Simulation summary

PbO (Pmn2$_1$, no. 31), under biaxial strain of +1.5% in the (010) plane / DFT (LDA) (remark: doubtful) / average volume per atom 17.8 Å3/atom [experimental value: unstrained PbO (P4/nmm): volume = 19.64 Å³/atom (2 K, diffraction)]
HfNbCrN$_3$ (P3m1, no. 156), +2% uniaxial strain parallel to [0001] / SevenNet-l3i5 (machine-learned potential) / average volume per atom 10.5 Å3/atom